How well do first-principles methods describe C2H5NS (P21/c)?

Volume
- calculated, r2SCAN+rVV10: 10.05 Å³/atom
- expt.: 10.51 Å³/atom (100 K, diffraction)